{"compound": "cubic perovskite PbSnO3", "space_group": "Pm-3m", "method": "HSE06", "calculated band gap [eV]": 2.77, "measured": "PbSnO3 (Fd-3m): band gap 2.8 eV (powder, UV-vis diffuse reflectance)"}
{"compound": "PbRb2O3", "space_group": "Cmc21", "system": "-3% (001) biaxial strain", "method": "HSE06@PBE", "calculated band gap [eV]": 2.73}
{"compound": "ordered In0.5Al0.5N", "space_group": "I41/amd", "method": "HSE06@PBE", "calculated band gap [eV]": 2.39, "measured": "In0.5Al0.5N (alloy, wurtzite, P63mc): optical gap 2.56 eV (film, sputtered on sapphire, degenerate n-type 10^20-10^21 cm-3, Burstein-Moss shifted)"}
{"compound": "FeLiPO4", "space_group": "I-4", "system": "ferromagnetic order", "method": "HSEsol", "calculated band gap [eV]": 3.55}